When Al₂Si₂TeSe (P2/m) is calculated with rev-vdW-DF2, the volume is 25.5 Å³ per atom.

As measured, unstrained NbS (P63/mmc) has a volume of 15.42 Å³/atom (diffraction). When NiAs-type NbS (P63/mmc) (-0.75% uniaxial strain along [11-20]) is calculated with optB88-vdW, the volume is 15.7 Å³ per atom.

When NaScTe₂ (R3̄m) is calculated with PET-OMat-S (machine-learned potential), the volume is 29.4 Å³ per atom.

We ran HSE06 on TmAuGe (P63mc) (remark: doubtful) and found that its volume is 20.3 Å³ per atom.

When Sn₇SSe₅Te (R3m) is calculated with PBEsol, the volume is 26.5 Å³ per atom.

When Sr₅Ca (P4/mmm) is calculated with PBEsol+D3(BJ), the volume is 46.5 Å³ per atom.

When C4H4N8O2 (P21/c) is measured, the volume is 10.03 Å³/atom (153 K, diffraction). We ran r²SCAN+D4 on C₄H₄N₈O₂ (P2₁/c) and found that its volume is 9.8 Å³ per atom.

When Ta₃MoN₂ (P3m1) ((0001) in-plane biaxial strain of +3%) is calculated with PBEsol, the volume is 13.3 Å³ per atom.

When AlInGa₂PSb₃ (P1) (ordered, space group P1, 83% unlike pairs) is calculated with r2SCAN, the volume is 28.2 Å³ per atom.

We ran PET-MAD-S 1.6+D3(BJ) (machine-learned potential) on Zr₂TiS₃Se₃ (R3) (-1% [112̄0] uniaxial strain) and found that its volume is 22.7 Å³ per atom.

When 3R-AgScO₂ is calculated with HSE06, the volume is 13.8 Å³ per atom.

We ran r2SCAN on Sn2ZrPbO6 (P4mm) (at 5 GPa) and found that its volume is 13.7 Å³ per atom.

Measurements on VPt3 (I4/mmm) find a volume of 14.58 Å³/atom (diffraction). We ran SevenNet-0 (machine-learned potential) on D022 VPt3 (I4/mmm) and found that its volume is 15.0 Å³ per atom.

When FrAgCu₂S₂ (C2/m) (ordered, space group C2/m, 33% unlike pairs) is calculated with PET-MAD-S 1.6 (machine-learned potential) (remark: doubtful: it relaxed to a cell whose proportions differ from the given one's by over 8%), the volume is 30.0 Å³ per atom.

We ran r2SCAN on Sc₃Au₂Zn₄ (C2/m) and found that its volume is 17.6 Å³ per atom.

When Mg₄Pd₃Cu (Cmcm) is calculated with r2SCAN, the volume is 15.6 Å³ per atom.